{"compound": "orthorhombic scandium oxychloride", "space_group": "Pmmn", "method": "HSE06+D3(BJ)", "calculated band gap Eg [eV]": 6.0}
{"compound": "rhombohedral Ir2RhAl4", "space_group": "R-3m", "method": "DFT (LDA)", "calculated band gap Eg [eV]": 0.0}
{"compound": "hexagonal Ti5In3", "space_group": "P63/mcm", "method": "DFT (r2SCAN)", "calculated band gap Eg [eV]": 0.0}
{"compound": "orthorhombic Ni2Cu", "space_group": "Immm", "method": "PBEsol+SOC", "calculated band gap Eg [eV]": 0.0}
{"compound": "tetragonal bismuth arsenate", "space_group": "I41/amd", "method": "mBJ", "calculated band gap Eg [eV]": 4.7}
{"compound": "AgSbSe", "space_group": "Pnma", "system": "-1.6% uniaxial strain along [001]", "method": "DFT (r2SCAN)", "calculated band gap Eg [eV]": 0.2}
{"compound": "monoclinic Lu2Br5", "space_group": "P21/m", "system": "-3% [010] uniaxial strain", "method": "HSE06+D3(BJ)", "calculated band gap Eg [eV]": 0.0}
{"compound": "monoclinic Mg3MoO6", "space_group": "C2/m", "method": "DFT-PBEsol", "calculated band gap Eg [eV]": 1.7}
{"compound": "thortveitite-type Sc2Ge2O7", "space_group": "C2/m", "method": "r²SCAN50", "calculated band gap Eg [eV]": 9.8}
{"compound": "Zn8S6TeSe", "space_group": "Pm", "method": "PBEsol+D3", "calculated band gap Eg [eV]": 0.6}
{"compound": "trigonal In3Al3As2Sb4", "space_group": "P3m1", "system": "with the lattice vectors of Ga3Al3As2Sb4", "method": "hybrid DFT (HSE06)", "calculated band gap Eg [eV]": 0.5}
{"compound": "orthorhombic MgCd3SeTe3", "space_group": "Amm2", "method": "DFT-PBEsol", "calculated band gap Eg [eV]": 0.7}
{"compound": "tetragonal KMgBi", "space_group": "P4/nmm", "method": "HSE06@PBE", "calculated band gap Eg [eV]": 1.1, "experiment": "band gap 0.02 eV (single crystal, 5.2 K, scanning tunnelling spectroscopy)"}
{"compound": "tetragonal DyNb2Al4", "space_group": "I4/mmm", "method": "WC", "calculated band gap Eg [eV]": 0.0}
{"compound": "hexagonal TiMoS2Te2", "space_group": "P-6m2", "system": "with the lattice vectors of ZrMoS2Te2", "method": "revTPSS", "calculated band gap Eg [eV]": 0.0}
{"compound": "tetragonal cesium silver bismuth chloride", "space_group": "I4/mmm", "method": "DFT (LDA)", "calculated band gap Eg [eV]": 1.5, "experiment": "Cs2AgBiCl6 (elpasolite (double perovskite), Fm-3m): band gap 2.77 eV (powder, indirect)"}
{"compound": "modified spinel magnesium orthosilicate", "system": "(001) plane strained biaxially by +3.6%, remaining dimensions unchanged", "method": "M06-2X", "calculated band gap Eg [eV]": 9.3, "experiment": "unstrained Mg2SiO4 (Pnma): optical gap 8.4 eV (optical absorption and reflectivity)"}
{"compound": "rhombohedral Nb5CN4", "space_group": "R-3m", "system": "at p = 5 GPa", "method": "hybrid DFT (HSE06)", "calculated band gap Eg [eV]": 0.0}
{"compound": "monoclinic TaNb3P4", "space_group": "P21/m", "system": "at p = 3 GPa", "method": "DFT-PBEsol", "calculated band gap Eg [eV]": 0.0}
{"compound": "Pb2ScBiO6", "space_group": "Fm-3m", "method": "vdW-DF3-opt1", "calculated band gap Eg [eV]": 1.9}
{"compound": "monoclinic potassium tetrachloroaurate(III)", "space_group": "C2/c", "system": "with the lattice vectors of RbAuCl4", "method": "hybrid DFT (HSE06)", "calculated band gap Eg [eV]": 3.2}
{"compound": "monoclinic Bi3SbSe2Te4", "space_group": "Pm", "system": "(010) biaxial strain, ε = +2%", "method": "GW (G0W0@r²SCAN)", "calculated band gap Eg [eV]": 0.7}
{"compound": "orthorhombic ZrPtSi", "space_group": "Pnma", "system": "[001] axis strained by +2%, remaining dimensions unchanged", "method": "DFT (LDA)", "calculated band gap Eg [eV]": 0.0}
{"compound": "monoclinic Pd2AlSn", "space_group": "P21/c", "system": "-1.6% [001] uniaxial strain", "method": "hybrid DFT (HSE06)", "calculated band gap Eg [eV]": 0.0}